Computed values

When Sc8CoAu5Cu2 in I4/mmm is calculated with DFT (r2SCAN) (remark: doubtful), the largest spin moment on one atom is 1.633 μB.

We ran DFT (r2SCAN) on a Sb atom occupying a Te lattice site (SbTe) in tetragonal ordered Cs1.5Rb0.5Te in P-4m2 (site fraction 1/8) (remark: doubtful) and found that its largest spin moment on one atom is 0.697 μB.

When orthorhombic praseodymium oxide iodide in Cmme is calculated with HSE06+D3(BJ), the largest spin moment on one atom is 1.914 μB.

When the (11-20) surface of NaTl2CrCl6 in P-3m1 (10.3 Å film) is calculated with DFT (PBEsol), the largest spin moment on one atom is 2.722 μB.

When a 2D sheet of trigonal chromium selenide bromide in P3m1 (1 monolayer) is calculated with rMS-RPBEl, the largest spin moment on one atom is 3.169 μB.

When a σ-dinickel diphosphate(010) slab (4.9 Å thick film) is calculated with DFT (PBEsol) (remark: not the ground state), the largest spin moment on one atom is 1.562 μB.

When a 2D sheet of rhombohedral MnPt3O8 in R-3m (1 monolayer) is calculated with HSEsol (remark: not the ground state), the largest spin moment on one atom is 3.119 μB.

When orthorhombic BaEr2NiO5 in Immm is calculated with HISS, the largest spin moment on one atom is 2.971 μB. Experiment gives BaEr2NiO5 (Immm) an ordered moment of 7.9 μB (for Er, 4 K, neutron powder diffraction).

We ran r²SCAN+rVV10 on a Cu atom occupying a Li lattice site (CuLi) (site 2 of 2) in hexagonal dilithium peroxide (6.25% Cu-doped) and found that its largest spin moment on one atom is 0.184 μB.

When a tetragonal U2SbN2(101) slab in I4/mmm (7.3 Å thick film) is calculated with hybrid DFT (HSE06), the largest spin moment on one atom is 1.506 μB.

We ran vdW-DF2 on spinel nickel orthogermanate and found that its largest spin moment on one atom is 1.568 μB. Experimentally, it has an ordered moment of 2.2 μB (cubic, for Ni, 4.2 K).

When cubic HfCrRuAl in F-43m is calculated with r²SCAN+rVV10, the largest spin moment on one atom is 3.179 μB.